Relaxed structures from a DFT study of interstitial As in HfSiO4 (I41/amd)

They can include metastable forms and reference structures, such as a clean host or a free molecule. Learned potentials proposed many of the starting structures, and made any amorphous part.

A periodic cell (AsHf16O64Si16, charge -4, net moment 1 μB), relaxed in HSE06 with forces of up to 0.23 eV/Å left:
97
Lattice="6.5812 -6.5812 5.9708 6.5812 6.5812 5.9708 -6.5812 -6.5812 5.9708" pbc="T T T"
As 1.386 0.282 1.36
O -1.217 -1.64 2.636
O 1.177 -2.092 2.695
Hf 3.239 1.616 3.632
Si 0.001 -1.721 3.713
O 3.237 -2.797 4.078
O 3.226 -0.419 4.188
O 0.064 -0.479 4.763
O -0.073 -2.888 4.854
Si 3.278 -1.664 5.213
Hf 0.093 -4.962 5.278
O -4.374 -4.58 5.445
O 4.484 -4.547 5.356
O -2.024 -4.99 5.608
O 2.223 -5.028 5.69
O 2.068 1.606 5.689
O 4.512 1.586 5.657
O 2.083 -1.721 6.318
O 4.503 -1.645 6.279
Si -3.289 -5.083 6.701
Si 3.654 -5.037 6.717
Hf -0.003 -1.669 6.696
Hf 6.586 -1.674 6.707
Si 3.298 1.594 6.72
Hf 6.549 4.843 6.697
O 5.355 -5.687 7.049
O 0.027 -3.743 7.144
O 6.618 0.386 7.15
O 6.542 2.779 7.103
O 0.073 -6.163 7.175
O 6.589 -3.628 7.202
O 3.137 -6.193 7.834
O -3.321 -3.764 7.757
O 3.443 -3.781 7.786
O 3.309 0.371 7.786
O 3.303 2.822 7.784
O -2.571 -6.073 7.907
Hf 3.279 -8.222 8.198
Hf -3.38 -8.101 8.188
Si 0 -4.939 8.241
Si 6.472 -4.95 8.223
Hf 3.3 -1.707 8.206
Si 6.594 1.603 8.22
O -1.217 -8.284 8.625
O 1.21 -8.27 8.631
O -1.217 -1.674 8.589
O 1.202 -1.685 8.639
O 5.364 -1.602 8.636
O 7.795 -1.63 8.67
O 1.228 -4.912 9.3
O 5.384 1.62 9.276
O 7.792 1.613 9.313
O 5.338 -4.913 9.42
O -1.143 -4.797 9.376
O 7.681 -4.587 9.46
Si -0.012 -8.253 9.695
Hf 3.286 -4.965 9.699
Si -0.032 -1.655 9.696
Si 6.565 -1.636 9.723
Hf 3.307 1.654 9.718
Hf 9.887 1.692 9.684
O 3.394 -9.39 10.04
O 3.354 -2.883 10.061
O 9.88 -2.863 10.095
O 3.214 -0.472 10.137
O 9.906 -0.444 10.12
O 3.273 -7.014 10.151
O -0.007 -7.015 10.745
O 0.027 -9.432 10.787
O -0.056 -2.867 10.769
O 6.466 -2.795 10.848
O -0.09 -0.452 10.766
O 6.585 -0.418 10.794
Si 3.297 -8.253 11.186
Hf -0.012 -4.946 11.188
Hf 6.591 -4.91 11.184
Si 3.26 -1.713 11.186
Si 9.839 -1.666 11.178
Hf 0.011 -11.527 11.284
O 2.068 -4.953 11.614
O 4.493 -4.965 11.652
O 2.044 -2.051 12.172
O 8.616 -1.689 12.242
O 2.079 -8.251 12.255
O 4.504 -8.246 12.265
O 11.032 -1.699 12.275
O 4.471 -1.643 12.261
Si 3.273 -4.954 12.707
Hf 6.531 -1.654 12.712
O 6.61 -6.2 13.071
O 6.597 -3.748 13.103
O 3.238 -6.206 13.736
O 3.3 -3.752 13.781
Hf 3.274 -8.281 14.175
Si 6.596 -4.988 14.156
O 5.351 -5.033 15.149
O 7.812 -4.999 15.206

A periodic cell (AsHf16O64Si16, charge -5), relaxed in HSE06 with forces of up to 0.29 eV/Å left:
97
Lattice="6.5812 -6.5812 5.9708 6.5812 6.5812 5.9708 -6.5812 -6.5812 5.9708" pbc="T T T"
As 1.27 0.247 1.459
O -1.22 -1.66 2.645
O 1.179 -2.137 2.7
Hf 3.226 1.624 3.591
Si 0.009 -1.725 3.709
O 3.229 -2.812 4.101
O 3.169 -0.406 4.167
O 0.055 -0.474 4.755
O -0.07 -2.883 4.861
Si 3.261 -1.653 5.195
Hf 0.084 -4.962 5.274
O -4.375 -4.707 5.434
O 4.479 -4.555 5.36
O -2 -5.01 5.602
O 4.51 1.607 5.632
O 2.217 -5.009 5.697
O 2.062 1.629 5.69
O 2.077 -1.699 6.316
O 4.502 -1.629 6.253
Si -3.29 -5.346 6.646
Si 3.638 -5.015 6.732
Hf 0.005 -1.665 6.695
Hf 6.575 -1.673 6.696
Si 3.303 1.622 6.701
Hf 6.575 4.771 6.699
O 5.315 -5.624 7.087
O 0.038 -3.737 7.146
O 6.614 0.368 7.148
O 6.53 2.736 7.099
O 0.071 -6.159 7.179
O 6.603 -3.621 7.198
O -3.338 -3.855 7.72
O 3.118 -6.169 7.843
O 3.428 -3.754 7.811
O 3.329 0.398 7.751
O 3.315 2.849 7.767
O -2.536 -6.099 7.987
Hf -3.38 -8.066 8.073
Hf 3.284 -8.186 8.194
Si 0.007 -4.932 8.238
Hf 3.302 -1.678 8.236
Si 6.599 1.577 8.223
Si 6.433 -4.91 8.25
O -1.214 -8.311 8.631
O 1.216 -8.271 8.636
O -1.223 -1.674 8.59
O 1.186 -1.663 8.632
O 5.389 -1.625 8.626
O 7.809 -1.635 8.661
O 1.226 -4.906 9.309
O 5.39 1.627 9.27
O 7.794 1.589 9.313
O -1.131 -4.781 9.372
O 5.326 -4.842 9.454
O 7.678 -4.568 9.468
Si -0.011 -8.272 9.693
Hf 3.276 -4.857 9.748
Si -0.038 -1.651 9.696
Si 6.584 -1.64 9.72
Hf 3.312 1.676 9.688
Hf 9.893 1.702 9.69
O 3.361 -9.373 10.047
O 3.267 -0.428 10.012
O 9.896 -2.87 10.086
O 3.304 -2.767 10.118
O 9.908 -0.446 10.117
O 3.288 -6.977 10.157
O -0.007 -7.027 10.736
O 0.043 -9.453 10.786
O -0.071 -2.873 10.753
O 6.531 -2.795 10.846
O -0.064 -0.451 10.776
O 6.586 -0.42 10.786
Si 3.296 -8.225 11.178
Hf -0.019 -4.954 11.178
Hf 6.596 -4.896 11.201
Si 9.854 -1.663 11.17
Hf 0.02 -11.544 11.312
Si 3.237 -1.469 11.296
O 2.064 -4.954 11.628
O 4.488 -4.952 11.665
O 2.078 -8.255 12.247
O 2 -2.114 12.178
O 4.552 -1.796 12.249
O 8.638 -1.683 12.24
O 4.5 -8.256 12.26
O 11.047 -1.684 12.266
Si 3.272 -4.964 12.722
Hf 6.54 -1.666 12.715
O 6.597 -6.197 13.069
O 6.61 -3.757 13.105
O 3.244 -6.229 13.731
O 3.302 -3.771 13.797
Hf 3.276 -8.345 14.147
Si 6.6 -4.99 14.16
O 5.367 -5.036 15.166
O 7.825 -4.992 15.186

A periodic cell (AsHf16O64Si16, charge -5, net moment 2 μB), relaxed in HSE06 with forces of up to 0.20 eV/Å left:
97
Lattice="6.5812 -6.5812 5.9708 6.5812 6.5812 5.9708 -6.5812 -6.5812 5.9708" pbc="T T T"
As 1.44 0.283 1.446
O -1.223 -1.646 2.649
O 1.183 -2.092 2.701
Hf 3.167 1.596 3.531
Si 0.011 -1.714 3.712
O 3.24 -2.809 4.097
O 3.245 -0.412 4.186
O 0.074 -0.47 4.761
O -0.074 -2.88 4.859
Si 3.28 -1.655 5.209
Hf 0.079 -4.957 5.28
O 4.489 -4.575 5.35
O -4.385 -4.59 5.452
O -2.035 -4.996 5.591
O 2.216 -5.025 5.696
O 2.081 1.607 5.674
O 4.577 1.575 5.763
O 2.082 -1.717 6.314
O 4.503 -1.635 6.282
Si -3.293 -5.086 6.718
Si 3.65 -5.047 6.711
Hf -0.001 -1.66 6.701
Hf 6.59 -1.664 6.705
Si 3.3 1.592 6.722
Hf 6.54 4.848 6.709
O 5.351 -5.712 7.052
O 0 -3.741 7.149
O 6.586 2.78 7.114
O 0.079 -6.16 7.172
O 6.54 -3.61 7.21
O 6.645 0.378 7.169
O -3.217 -3.709 7.714
O 3.128 -6.197 7.832
O 3.447 -3.784 7.777
O 3.277 0.37 7.798
O 3.275 2.822 7.793
O -2.532 -6.108 7.866
Hf 3.284 -8.23 8.194
Hf -3.337 -8.141 8.179
Si 6.456 -4.956 8.207
Si -0.028 -4.941 8.246
Hf 3.299 -1.704 8.202
Si 6.598 1.605 8.224
O -1.183 -8.289 8.626
O 1.23 -8.27 8.638
O 1.208 -1.685 8.639
O -1.208 -1.644 8.593
O 5.357 -1.589 8.643
O 7.792 -1.64 8.67
O 1.218 -4.902 9.285
O 5.375 1.627 9.266
O 7.785 1.611 9.332
O 5.324 -4.928 9.418
O -1.163 -4.816 9.39
O 7.646 -4.536 9.454
Si 0.01 -8.25 9.704
Hf 3.274 -4.967 9.694
Si -0.024 -1.643 9.702
Si 6.562 -1.633 9.723
Hf 3.293 1.653 9.719
Hf 9.884 1.688 9.682
O 3.396 -9.393 10.049
O 3.268 -7.014 10.146
O 3.35 -2.884 10.055
O 9.871 -2.868 10.083
O 3.216 -0.474 10.138
O 9.899 -0.444 10.126
O 0.009 -7.008 10.749
O 0.035 -9.425 10.797
O -0.059 -2.864 10.758
O -0.065 -0.439 10.773
O 6.585 -0.414 10.793
O 6.453 -2.788 10.85
Si 3.303 -8.248 11.187
Hf -0.027 -4.934 11.197
Hf 6.594 -4.902 11.183
Si 3.253 -1.716 11.187
Si 9.831 -1.679 11.17
Hf 0.033 -11.526 11.321
O 2.07 -4.962 11.596
O 4.495 -4.967 11.656
O 2.033 -2.043 12.162
O 8.606 -1.696 12.235
O 2.085 -8.259 12.256
O 4.518 -8.208 12.252
O 4.478 -1.676 12.25
O 11.016 -1.702 12.275
Si 3.265 -4.965 12.7
Hf 6.533 -1.652 12.714
O 6.629 -6.197 13.065
O 6.607 -3.745 13.096
O 3.214 -6.216 13.727
O 3.267 -3.768 13.773
Hf 3.282 -8.279 14.181
Si 6.584 -4.986 14.153
O 5.303 -5.042 15.085
O 7.79 -4.99 15.214

A periodic cell (AsHf16O64Si16, charge +5), relaxed in DD-RSH-CAM with forces of up to 0.10 eV/Å left:
97
Lattice="6.5812 -6.5812 5.9708 6.5812 6.5812 5.9708 -6.5812 -6.5812 5.9708" pbc="T T T"
O 1.157 -1.702 2.572
O -1.24 -1.276 2.776
Si 0.133 -1.633 3.781
Hf 3.366 1.549 3.859
O 3.244 -2.875 4.131
O 3.252 -0.483 4.155
O -0.041 -2.849 4.774
O 0.139 -0.401 4.787
Hf -0.005 -4.955 5.216
Si 3.257 -1.693 5.216
O -4.522 -5.097 5.61
O 4.549 -4.811 5.644
O 2.101 -4.991 5.658
O -2.1 -4.894 5.676
O 2.108 1.618 5.68
O 4.512 1.568 5.673
O 2.075 -1.705 6.3
O 4.467 -1.699 6.277
Hf 6.688 4.765 6.534
Hf 6.499 -1.584 6.572
Si -3.331 -5.038 6.674
Si 3.317 -4.817 6.651
Hf 0.026 -1.662 6.708
Si 3.302 1.578 6.748
O 6.794 -3.671 7.048
O 6.464 -6.262 7.054
O -0.011 -6.154 7.102
O 0.009 -3.743 7.113
O 6.624 0.407 7.143
O 6.519 2.816 7.132
O 3.674 -6.19 7.656
O -3.701 -3.72 7.685
O -3.279 -6.116 7.846
O 3.299 0.392 7.813
O 3.316 2.787 7.821
O 3.248 -3.793 7.86
Hf 3.111 -8.42 8.201
Hf -3.285 -8.238 8.202
As 5.312 -6.22 8.201
Si -0.019 -4.951 8.179
Si 7.868 -3.663 8.201
Hf 3.293 -1.654 8.201
Si 6.58 1.613 8.223
O -1.239 -8.233 8.59
O 1.156 -8.215 8.582
O -1.166 -1.676 8.581
O 1.235 -1.659 8.592
O 5.415 -1.648 8.556
O 7.811 -2.07 8.717
O 5.269 -5.067 9.349
O 1.185 -5.013 9.27
O -1.224 -4.907 9.26
O 5.378 1.621 9.3
O 7.788 1.639 9.29
O 7.86 -4.737 9.355
Si -0.053 -8.229 9.655
Si 0.042 -1.663 9.654
Si 6.493 -1.7 9.728
Hf 3.3 1.598 9.712
Hf 9.869 1.657 9.694
Hf 3.133 -4.844 9.869
O 3.245 -9.421 10.117
O 3.219 -7 10.06
O 9.971 -2.886 10.081
O 3.314 -2.833 10.131
O 9.917 -0.47 10.122
O 3.348 -0.446 10.097
O -0.013 -9.423 10.723
O -0.064 -7.02 10.729
O 0.061 -2.901 10.709
O 0.012 -0.482 10.739
O 6.637 -0.469 10.727
O 6.434 -2.891 10.793
Hf 0.021 -11.503 11.107
Si 3.249 -8.184 11.183
Hf -0.025 -4.976 11.187
Si 9.929 -1.701 11.19
Si 3.332 -1.618 11.187
Hf 6.61 -4.929 11.267
O 4.468 -4.937 11.634
O 2.049 -4.89 11.664
O 2.117 -1.635 12.242
O 4.481 -8.196 12.251
O 2.064 -8.141 12.292
O 8.691 -1.705 12.257
O 11.113 -1.732 12.313
O 4.503 -1.603 12.276
Si 3.287 -4.908 12.72
Hf 6.548 -1.65 12.661
O 6.574 -6.151 13.096
O 6.6 -3.74 13.101
O 3.274 -6.116 13.792
O 3.29 -3.715 13.781
Hf 3.434 -8.097 14.172
Si 6.582 -4.949 14.172
O 5.38 -4.957 15.248
O 7.791 -4.932 15.242

A periodic cell (AsHf16O64Si16, charge +4, net moment 1 μB), relaxed in DD-RSH-CAM with forces of up to 0.12 eV/Å left:
97
Lattice="6.5812 -6.5812 5.9708 6.5812 6.5812 5.9708 -6.5812 -6.5812 5.9708" pbc="T T T"
O 1.181 -1.672 2.602
O -1.226 -1.692 2.662
Si 0.056 -1.701 3.74
Hf 3.368 1.545 3.858
O 3.236 -2.873 4.134
O 3.274 -0.481 4.154
O 0.016 -0.43 4.741
O 0.024 -2.875 4.816
Hf 0.013 -4.958 5.229
Si 3.252 -1.69 5.215
O -4.517 -5.095 5.607
O 4.536 -4.798 5.618
O 2.118 -5.036 5.683
O -2.093 -4.888 5.677
O 2.099 1.601 5.668
O 4.508 1.576 5.675
O 2.069 -1.66 6.296
O 4.463 -1.699 6.277
Hf 6.496 -1.587 6.561
Hf 6.629 4.798 6.597
Si -3.327 -5.035 6.669
Si 3.348 -4.86 6.683
Hf 0.024 -1.67 6.699
Si 3.292 1.58 6.743
O 6.408 -6.221 7.012
O 6.809 -3.657 7.032
O -0.02 -6.154 7.11
O 0.011 -3.745 7.128
O 6.559 2.796 7.12
O 6.623 0.395 7.155
O 3.741 -6.148 7.737
O -3.703 -3.716 7.678
O -3.269 -6.109 7.845
O 3.205 -3.766 7.832
O 3.303 0.396 7.811
O 3.293 2.791 7.81
Hf 3.194 -8.388 8.183
Hf -3.296 -8.239 8.2
Si -0.017 -4.954 8.188
Si 7.868 -3.658 8.197
Hf 3.282 -1.655 8.206
Si 6.587 1.61 8.227
As 5.456 -6.147 8.388
O -1.225 -8.236 8.588
O 1.187 -8.201 8.588
O -1.173 -1.681 8.589
O 1.223 -1.659 8.598
O 5.404 -1.653 8.568
O 7.801 -2.067 8.714
O 1.186 -5.015 9.273
O -1.223 -4.903 9.266
O 5.263 -4.737 9.308
O 7.856 -4.749 9.339
O 5.382 1.632 9.3
O 7.795 1.632 9.297
Si -0.029 -8.229 9.649
Si 0.035 -1.669 9.669
Si 6.487 -1.697 9.734
Hf 3.297 1.612 9.707
Hf 9.874 1.659 9.708
Hf 3.156 -4.835 9.834
O 3.222 -9.429 10.123
O 3.305 -7.001 10.064
O 9.939 -2.891 10.065
O 3.274 -2.823 10.138
O 9.896 -0.474 10.099
O 3.337 -0.439 10.102
O -0.01 -9.425 10.717
O -0.059 -7.018 10.728
O 0.045 -2.897 10.731
O 0.005 -0.48 10.742
O 6.63 -0.461 10.725
O 6.47 -2.871 10.819
Hf 0.008 -11.525 11.124
Si 3.261 -8.192 11.178
Hf -0.012 -4.962 11.197
Si 9.9 -1.701 11.168
Si 3.303 -1.61 11.197
Hf 6.583 -4.922 11.251
O 2.06 -4.909 11.649
O 4.473 -4.936 11.633
O 4.482 -8.23 12.259
O 2.07 -8.123 12.283
O 8.685 -1.683 12.253
O 11.089 -1.742 12.262
O 2.095 -1.621 12.259
O 4.493 -1.608 12.273
Si 3.287 -4.909 12.713
Hf 6.558 -1.651 12.676
O 6.569 -6.157 13.08
O 6.598 -3.748 13.102
O 3.281 -6.117 13.785
O 3.287 -3.717 13.777
Hf 3.432 -8.096 14.161
Si 6.583 -4.961 14.168
O 5.377 -4.969 15.24
O 7.788 -4.953 15.24

A periodic cell (AsHf16O64Si16, charge +3), relaxed in DD-RSH-CAM with forces of up to 0.22 eV/Å left:
97
Lattice="6.5812 -6.5812 5.9708 6.5812 6.5812 5.9708 -6.5812 -6.5812 5.9708" pbc="T T T"
O 1.155 -1.632 2.612
O -1.244 -1.994 2.661
Si -0.025 -1.721 3.719
Hf 3.373 1.546 3.857
O 3.225 -2.866 4.124
O 3.276 -0.476 4.154
O 0.052 -2.889 4.826
O -0.015 -0.488 4.813
Hf 0.018 -4.951 5.228
Si 3.248 -1.688 5.213
O -4.512 -5.084 5.601
O 4.514 -4.802 5.608
O 2.114 -5.036 5.678
O -2.089 -4.887 5.677
O 2.097 1.595 5.657
O 4.51 1.583 5.674
O 2.076 -1.654 6.302
O 4.465 -1.694 6.269
Hf 6.491 -1.582 6.553
Hf 6.593 4.815 6.636
Si -3.327 -5.034 6.664
Si 3.345 -4.898 6.703
Hf 0.028 -1.673 6.688
Si 3.287 1.589 6.742
O 6.404 -6.134 6.945
O 6.827 -3.628 7.026
O -0.021 -6.156 7.112
O 0.01 -3.746 7.128
O 6.604 2.777 7.093
O 6.624 0.392 7.154
O -3.698 -3.715 7.682
O -3.267 -6.108 7.84
O 3.684 -6.13 7.78
O 3.194 -3.747 7.808
O 3.302 0.397 7.805
O 3.265 2.796 7.803
Hf 3.269 -8.352 8.198
Hf -3.315 -8.239 8.195
Si -0.012 -4.953 8.186
Si 7.875 -3.644 8.196
Hf 3.276 -1.659 8.209
Si 6.588 1.612 8.222
As 5.644 -6.076 8.471
O -1.227 -8.234 8.587
O 1.198 -8.201 8.59
O -1.178 -1.686 8.595
O 1.22 -1.659 8.601
O 5.403 -1.648 8.575
O 7.806 -2.067 8.732
O 1.191 -5.005 9.267
O -1.222 -4.902 9.262
O 7.848 -4.762 9.317
O 5.278 -4.612 9.274
O 5.381 1.619 9.293
O 7.796 1.628 9.292
Si -0.02 -8.227 9.642
Si 0.032 -1.671 9.674
Si 6.483 -1.699 9.743
Hf 3.291 1.622 9.694
Hf 9.871 1.662 9.715
Hf 3.199 -4.856 9.774
O 3.194 -9.443 10.145
O 3.326 -7.018 10.081
O 9.933 -2.892 10.072
O 3.255 -2.828 10.136
O 9.888 -0.472 10.093
O 3.328 -0.44 10.106
O -0.016 -9.419 10.715
O -0.055 -7.013 10.722
O 0.036 -2.892 10.741
O -0.004 -0.477 10.734
O 6.627 -0.46 10.729
O 6.493 -2.865 10.838
Hf -0.004 -11.529 11.13
Si 3.255 -8.206 11.188
Hf 0.011 -4.951 11.191
Si 9.89 -1.694 11.169
Si 3.289 -1.617 11.198
Hf 6.572 -4.926 11.264
O 2.078 -4.932 11.62
O 4.485 -4.938 11.622
O 11.089 -1.72 12.25
O 4.473 -8.256 12.272
O 2.067 -8.116 12.295
O 8.686 -1.671 12.254
O 2.082 -1.618 12.267
O 4.487 -1.616 12.27
Si 3.288 -4.911 12.695
Hf 6.573 -1.649 12.688
O 6.563 -6.156 13.088
O 6.593 -3.753 13.104
O 3.29 -6.115 13.775
O 3.278 -3.717 13.762
Hf 3.432 -8.094 14.163
Si 6.579 -4.962 14.174
O 5.368 -4.962 15.237
O 7.783 -4.962 15.241

A periodic cell (AsHf16O64Si16, charge +2, net moment 1 μB), relaxed in DD-RSH-CAM with forces of up to 0.16 eV/Å left:
97
Lattice="6.5812 -6.5812 5.9708 6.5812 6.5812 5.9708 -6.5812 -6.5812 5.9708" pbc="T T T"
O -1.261 -1.71 2.668
O 1.165 -1.637 2.652
Si -0.039 -1.658 3.733
Hf 3.308 1.616 3.779
O 3.262 -2.864 4.153
O 3.254 -0.453 4.19
O -0.031 -2.862 4.809
O -0.031 -0.453 4.81
Hf 0.057 -4.948 5.216
Si 3.238 -1.663 5.235
O -1.951 -5.029 5.634
O 2.067 -4.936 5.63
O 4.416 -4.934 5.612
O -4.264 -5.286 5.744
O 2.084 1.664 5.656
O 4.489 1.677 5.661
O 2.046 -1.686 6.313
O 4.417 -1.627 6.342
Si 3.242 -4.932 6.716
Hf 0.002 -1.658 6.726
Hf 6.423 -1.543 6.738
Si 3.282 1.669 6.731
Hf 6.574 4.919 6.724
Si -2.999 -5.111 6.818
O 6.515 -6.145 7.113
O 0.014 -3.741 7.141
O 6.496 -3.731 7.15
O 6.545 0.465 7.133
O 6.598 2.863 7.127
O 0.03 -6.159 7.152
O 3.271 -6.145 7.758
O -3.171 -3.812 7.773
O 3.28 -3.742 7.791
O 3.286 0.434 7.789
O -3.115 -6.237 7.905
O 3.281 2.841 7.862
Hf 3.259 -8.189 8.117
Hf -3.313 -8.281 8.233
Si 6.56 -4.956 8.215
Si 0.024 -4.944 8.219
Hf 3.249 -1.691 8.213
Si 6.583 1.67 8.197
O -1.228 -8.211 8.575
O -1.221 -1.665 8.638
O 1.192 -1.656 8.639
O 7.77 -1.672 8.588
O 5.355 -1.627 8.632
O 1.203 -8.257 8.692
O 7.802 -4.968 9.249
O 5.37 -4.951 9.298
O -1.183 -4.919 9.301
O 1.228 -4.945 9.291
O 7.783 1.647 9.268
O 5.377 1.651 9.261
Hf 3.375 1.481 9.637
Si -0.076 -8.183 9.691
Hf 3.298 -4.929 9.702
Si -0.015 -1.677 9.701
Si 6.584 -1.666 9.694
Hf 9.831 1.644 9.672
O 3.378 -7.057 10.017
O 3.267 -2.884 10.12
O 9.844 -2.854 10.097
O 3.302 -0.505 10.088
O 9.855 -0.448 10.114
O 3.112 -9.539 10.47
O -0.266 -9.354 10.785
O -0.073 -6.977 10.767
O 0.004 -2.859 10.788
O 6.578 -2.872 10.766
O -0.04 -0.471 10.774
O 6.6 -0.456 10.765
Hf -0.225 -11.626 11.135
Si 3.339 -8.051 11.234
Hf 6.583 -4.952 11.2
Hf 0.008 -4.92 11.183
Si 3.277 -1.69 11.2
Si 9.85 -1.66 11.18
O 2.095 -4.972 11.607
O 4.498 -4.975 11.62
As 1.817 -10.105 11.741
O 2.05 -7.934 12.205
O 4.488 -1.676 12.249
O 4.489 -8.165 12.316
O 8.654 -1.659 12.269
O 11.054 -1.656 12.256
O 2.077 -1.646 12.276
Si 3.292 -4.959 12.688
Hf 6.551 -1.658 12.68
O 6.618 -6.152 13.12
O 6.598 -3.738 13.119
O 3.287 -6.146 13.787
O 3.281 -3.753 13.76
Hf 3.298 -8.203 14.228
Si 6.612 -4.944 14.188
O 5.358 -4.973 15.229
O 7.785 -4.949 15.323

A periodic cell (AsHf16O64Si16, charge +1), relaxed in DD-RSH-CAM with forces of up to 0.18 eV/Å left:
97
Lattice="6.5812 -6.5812 5.9708 6.5812 6.5812 5.9708 -6.5812 -6.5812 5.9708" pbc="T T T"
O 1.158 -1.636 2.648
O -1.267 -1.706 2.684
Si -0.039 -1.66 3.735
Hf 3.334 1.627 3.774
O 3.245 -2.859 4.14
O 3.26 -0.455 4.165
O -0.029 -2.86 4.817
O -0.034 -0.453 4.808
Hf 0.022 -4.946 5.235
Si 3.234 -1.661 5.219
O -4.341 -5.451 5.593
O -2.013 -4.966 5.644
O 2.072 -4.938 5.636
O 4.455 -4.939 5.617
O 2.08 1.656 5.666
O 4.498 1.662 5.671
O 2.04 -1.68 6.3
O 4.407 -1.617 6.336
Si 3.269 -4.948 6.707
Hf -0.001 -1.655 6.731
Hf 6.423 -1.575 6.708
Si 3.285 1.66 6.73
Hf 6.565 4.934 6.723
Si -3.152 -4.952 6.791
O 0.029 -6.149 7.139
O 6.534 -6.137 7.128
O 6.558 0.449 7.141
O 6.592 2.858 7.137
O 0.007 -3.736 7.158
O 6.559 -3.714 7.159
O -3.235 -6.164 7.848
O 3.28 -6.155 7.767
O 3.296 -3.75 7.782
O 3.289 0.421 7.782
O 3.287 2.836 7.848
O -3.012 -3.801 7.989
Hf -3.324 -8.229 8.205
Hf 3.242 -8.214 8.162
Si 0.025 -4.95 8.225
Si 6.578 -4.946 8.218
Hf 3.258 -1.7 8.2
Si 6.587 1.658 8.206
O -1.25 -8.158 8.557
O 1.2 -1.653 8.642
O 7.789 -1.667 8.602
O -1.207 -1.642 8.646
O 5.369 -1.65 8.615
O 1.169 -8.261 8.695
O -1.145 -4.986 9.34
O 1.244 -4.942 9.283
O 5.376 -4.938 9.291
O 7.8 -4.949 9.274
O 5.379 1.636 9.273
O 7.784 1.647 9.28
Hf 3.357 1.458 9.642
Si -0.112 -8.192 9.695
Hf 3.302 -4.932 9.696
Si -0.005 -1.664 9.714
Si 6.589 -1.662 9.688
Hf 9.847 1.653 9.683
O 3.366 -7.036 10.047
O 3.352 -0.543 10.047
O 3.266 -2.9 10.122
O 9.86 -0.441 10.136
O 9.843 -2.841 10.167
O 3.143 -9.495 10.348
O -0.392 -9.354 10.758
O -0.055 -6.991 10.78
O -0.001 -2.862 10.787
O 6.577 -2.861 10.768
O -0.043 -0.465 10.784
O 6.585 -0.453 10.763
Hf -0.121 -11.563 11.123
Si 3.345 -8.081 11.222
Hf 0.015 -4.93 11.193
Hf 6.589 -4.945 11.192
Si 3.277 -1.693 11.19
Si 9.849 -1.636 11.221
O 2.097 -4.983 11.614
O 4.5 -4.972 11.619
As 1.933 -10.138 11.725
O 2.025 -8.065 12.178
O 4.48 -1.667 12.247
O 4.479 -8.182 12.32
O 2.07 -1.662 12.259
O 8.646 -1.637 12.3
O 11.05 -1.645 12.294
Si 3.296 -4.959 12.694
Hf 6.543 -1.648 12.683
O 6.602 -6.151 13.101
O 6.575 -3.732 13.105
O 3.283 -6.16 13.781
O 3.285 -3.746 13.758
Si 6.595 -4.944 14.167
Hf 3.316 -8.24 14.279
O 5.365 -4.972 15.226
O 7.788 -4.95 15.263

A periodic cell (AsHf16O64Si16, net moment 1 μB), relaxed in DD-RSH-CAM with forces of up to 0.14 eV/Å left:
97
Lattice="6.5812 -6.5812 5.9708 6.5812 6.5812 5.9708 -6.5812 -6.5812 5.9708" pbc="T T T"
O -1.235 -1.657 2.65
O 1.131 -1.996 2.676
Si -0.036 -1.712 3.734
Hf 3.368 1.691 3.75
O 3.31 -0.443 4.14
O 3.324 -2.862 4.18
O 0.025 -0.442 4.739
O -0.075 -2.856 4.867
Hf -0.008 -4.93 5.228
Si 3.291 -1.631 5.233
O -4.441 -4.627 5.465
O 2.089 -4.925 5.631
O 4.507 -4.948 5.637
O -2.075 -4.845 5.563
O 2.078 1.638 5.628
O 4.483 1.633 5.641
O 2.074 -1.636 6.293
O 4.493 -1.621 6.306
Si 3.294 -4.924 6.707
Si -3.264 -4.802 6.654
Hf -0.013 -1.641 6.717
Hf 6.577 -1.627 6.71
Si 3.27 1.642 6.712
Hf 6.531 4.814 6.727
O 0.02 -6.123 7.141
O 6.52 -3.712 7.096
O 6.597 0.418 7.134
O 6.515 2.791 7.096
O -0.013 -3.715 7.155
O 6.503 -6.141 7.261
As -4.584 -6.289 7.655
O 3.285 -6.126 7.783
O -2.651 -6.021 7.784
O -3.23 -3.651 7.794
O 3.279 -3.711 7.764
O 3.278 0.443 7.789
O 3.276 2.86 7.77
Hf 3.28 -8.202 8.205
Si -0.003 -4.92 8.217
Hf 3.282 -1.634 8.213
Si 6.581 1.617 8.209
Hf -3.236 -8.346 8.254
Si 6.473 -4.814 8.251
O -1.176 -8.269 8.617
O 1.213 -8.21 8.623
O -1.209 -1.59 8.644
O 1.196 -1.633 8.639
O 5.37 -1.632 8.626
O 7.776 -1.649 8.635
O 1.209 -4.928 9.282
O 5.289 -4.872 9.306
O 5.38 1.639 9.267
O 7.784 1.639 9.281
O -1.151 -4.85 9.357
O 7.665 -4.714 9.355
Si 0.014 -8.216 9.692
Hf 3.252 -4.921 9.701
Si -0.004 -1.612 9.721
Si 6.567 -1.631 9.708
Hf 9.86 1.629 9.717
Hf 3.294 1.694 9.674
O 3.335 -9.361 10.062
O 3.269 -6.98 10.124
O 3.314 -2.846 10.072
O 9.875 -2.841 10.134
O 9.858 -0.435 10.128
O 3.254 -0.427 10.159
O -0.013 -9.416 10.761
O -0.007 -7.012 10.764
O -0.05 -2.837 10.779
O 6.535 -2.813 10.808
O 0.031 -0.421 10.824
O 6.563 -0.422 10.778
Hf 0.01 -11.47 11.131
Si 3.29 -8.197 11.182
Hf 0.001 -4.938 11.19
Hf 6.558 -4.917 11.201
Si 3.269 -1.68 11.183
Si 9.853 -1.637 11.201
O 2.07 -4.923 11.622
O 4.478 -4.936 11.625
O 2.032 -1.881 12.193
O 2.077 -8.222 12.252
O 4.488 -8.183 12.265
O 4.46 -1.682 12.277
O 8.647 -1.634 12.264
O 11.062 -1.642 12.268
Si 3.278 -4.955 12.689
Hf 6.561 -1.629 12.68
O 6.561 -6.139 13.078
O 6.569 -3.728 13.093
O 3.268 -6.154 13.763
O 3.3 -3.782 13.795
Hf 3.286 -8.204 14.185
Si 6.563 -4.939 14.153
O 5.373 -4.94 15.25
O 7.767 -4.944 15.216
